compound, symmetry, case, method, result, measured
β-P4S5, -, -, PBEsol+D3(BJ), calculated energy gap 2.13 eV, -
W2Ga3, P4/m, -, PET-OMat-S (machine-learned potential), lowest Γ-point phonon frequency excluding acoustic modes (imaginary reported as negative) 56.09 cm-1, -
Fe2CoNi, P4/mmm, +0.5% biaxial strain in the (001) plane, MEAM (force field), cell volume per atom 11.6 A^3/atom, -
Cd3Mg3S5Te, P3m1, -, PBE0@PBE, calculated energy gap 1.70 eV, -
niobium nickel silicide Nb7NiSi8, Pm, -, DFT (r2SCAN), average distance from the Nb site to its 7 nearest neighbors 2.654 Å, -
lead bismuth tantalum oxide Pb2BiTaO6, Pmm2, 1.5 GPa, DFT (r2SCAN), calculated Eg^dir 1.966 eV, -
cubic perovskite PbSnO3, -, -, DFT-PBEsol, cell volume per atom 13.6 A^3/atom, PbSnO3 (Fd-3m): volume = 15.39 Å³/atom (diffraction)
zinc-blende ZnSe, F-43m, -1% biaxial strain in the (001) plane, GW (G0W0@PBEsol), calculated Eg^dir 2.075 eV, unstrained ZnSe (F-43m): band gap = 2.7 eV (bulk)
ordered LiTa0.5Nb0.5O3, R-3, "ε_[1-100] = -1%, uniaxial", SevenNet-0 (machine-learned potential), strain energy 0.624 meV per atom; longitudinal stress in uniaxial tension (+) or compression (−) -1.819 GPa, -
copper gallium oxide CuGaO2, P3m1, -, rSCAN, magnetic moment 0.06 μB per atom, -
CdZn4Se5, I-4m2, -, DFT-PBE, E_f -0.68 eV per atom, -
Hf3S5Se, -, sheet, hybrid DFT (HSE06), calculated Eg^dir 2.585 eV, -